First-principles data

compound  symmetry  case  theory  calculated band gap [eV]  experimental value
orthorhombic ordered BiI$_{0.75}$Br$_{0.25}$  Cmc2$_1$  -  DFT-HSE06  1.3  -
tetragonal ordered Na$_{0.5}$Li$_{0.5}$GaTe$_2$  I$\bar{4}$  -  DD-r2SCANH with spin-orbit coupling  2.6  -
monoclinic vanadium antimonate (VSbO$_4$)  C2/c  -  DFT-HSE06  2.9  -
BeC7N2  I-4m2  -  DFT-HSE06  4.0  -
RbSnBr3  Imma  -  DFT-HSE06  1.4  -
tetragonal PdK$_2$H$_2$  I4/mmm  -  DFT-r2SCAN  1.2  -
tetragonal ULi$_3$O$_4$  I4/mmm  -  DFT-HSE06  3.7  -
hexagonal NbNaS$_2$  P6$_3$/mmc  -  r2SCAN+rVV10  0.8  -
rhombohedral InKS$_2$  R$\bar{3}$m  -  DFT-HSE06  2.9  -
orthorhombic Li$_2$NaPH$_2$  Pmc2$_1$  -  G0W0 with spin-orbit coupling  4.1  -
V2O5  Pmc21  -  GW (G0W0@r2SCAN)  3.1  V2O5 (orthorhombic Pmmn): optical gap = 2.11 eV (powder, 300 K, UV-vis diffuse reflectance)
LuTiNbO6  P3  -  DFT-HSE06  5.1  -
tetragonal TiHf$_2$GeO$_8$  I$\bar{4}$  -  DFT-HSE06  5.0  -
orthorhombic Ag$_2$BaGeS$_4$  I222  -  DFT-HSE06  1.6  Ag2BaGeS4 (tetragonal, I-42m): band gap = 2.02 eV
tetragonal ordered BaHf$_{0.5}$Ti$_{0.5}$O$_3$  P4mm  -  DFT-HSE06  4.0  BaHf0.5Ti0.5O3 (alloy, amorphous): optical gap = 4.6 eV (film, direct allowed transition fit, spectroscopic ellipsometry)
trigonal PtBi$_2$TeSe$_4$  P3m1  -  r2SCAN+D4  0.3  -
orthorhombic ZnICl  Pna2$_1$  -  DD-r2SCANH with spin-orbit coupling  5.6  -
rhombohedral PtSrCl$_6$  R$\bar{3}$m  -  r2SCAN+D3  1.8  -
hexagonal Rh$_3$ScB$_2$  P6$_2$22  spin polarization neglected  DFT-r2SCAN  0.0  -
fluorite-type magnesium fluoride  -  -  DFT-HSE06  8.7  MgF2 (P42/mnm): band gap = 12.4 eV (reflectance)
orthorhombic Bi$_2$YNa$_3$  Pmn2$_1$  -  DFT-HSE06  1.1  -
orthorhombic InBi$_2$NaS$_4$  Imma  -  DFT-HSE06  0.0  -
Na4WO5  P-1  -  DFT-HSE06  5.1  -
orthorhombic ordered TlI$_{0.5}$Br$_{0.5}$  Cmcm  -  DFT-HSE06  2.5  -
orthorhombic Ni$_3$Ti$_2$NaSb$_3$  Imm2  -  DFT-HSE06  0.7  -
rhombohedral Bi$_2$Pd$_2$Sb  R3m  -  DFT-r2SCAN  0.0  -
tetragonal BiAgOSe  P4/nmm  -  DFT-HSE06  1.1  band gap = 0.96 eV (powder, optical characterization)
BaBeSiO4  P31c  -  r2SCAN+rVV10  5.1  -
rhombohedral NaBrCl$_2$  R$\bar{3}$m  -  DFT-r2SCAN  2.2  -
RbCaSb  P4/nmm  -  DFT-HSE06  2.2  -
monoclinic HfNF  P2$_1$/c  -  an optimally tuned hybrid with spin-orbit coupling  4.0  -
monoclinic Zr$_5$Na$_2$Se$_8$  C2/m  -  DFT-r2SCAN  0.0  -